Formula & Space group & Case & Theory & Remark & Volume [Å³ per atom] & experimental value \\
\hline
V8CrMo & C2/m & - & MACE-MPA-0 (machine-learned potential) & - & 13.4 & - \\
TlPtF3 & Pm-3m & - & DFT-PBEsol & - & 16.1 & - \\
MgCd3O4 & Cmmm & Imma order & r²SCAN+D4 & - & 12.1 & - \\
Zn4SSe3 & Pm & - & Stillinger-Weber (force field) & - & 22.1 & - \\
SrPdFeAs2 & F222 & ε_[001] = +0.8%, uniaxial & PET-OMat-S (machine-learned potential) & - & 20.1 & - \\
Y2TaMoCSi2 & Cm & - & PET-OMat-S (machine-learned potential) & - & 18.1 & - \\
NbCoCu4 & F-43m & - & r²SCAN+rVV10 & doubtful: a missing or small moment may come from starting with too little spin, or none & 12.1 & - \\
CoNi8CuSn2 & P3m1 & - & HISS & doubtful: the cell isn't fully relaxed & 12.6 & - \\
AgAlSTe & C2 & ordered I212121 structure & SevenNet-l3i5 (machine-learned potential) & - & 26.4 & - \\
kesterite-type Cu2ZnSnSe4 & - & biaxially strained by +0.75% in the (110) plane & SG4 & - & 22.8 & unstrained Cu2ZnSnSe4 (I-42m): volume = 22.93 Å³/atom (diffraction) \\
Ca4Cd2As2BiSb & Cm & - & DFT-PBEsol & - & 27.3 & - \\
SrPb2Br6 & R-3m & - & r²SCAN+rVV10 & - & 35.5 & - \\
Mg4Ag2Au4InGa & P2/m & - & DFT-r2SCAN & - & 17.9 & - \\
Pd2GaS3 & Cm & - & DFT-r2SCAN & - & 19.3 & - \\
ScNb3C2P2 & P3m1 & - & PET-OMAD-S (machine-learned potential) & - & 13.6 & - \\
Ag2TcFCl5 & I4mm & - & r²SCAN+SOC & - & 23.4 & - \\